Computed values

- Heusler Co<sub>2</sub>MnGa: phonons alone in PBEsol, with the spins held in order, at 300 K intrinsic (phonon-limited) resistivity ρ at room temperature 28.22 uOhm cm [expt.: resistivity 130 μΩ cm (L2_1 full Heusler, single crystal, 290 K, electrical transport)]
- zirconium ruthenium oxide (Zr<sub>3</sub>RuO) [Pnma], non-spin-polarized: r²SCAN average volume per atom 17 Å³/atom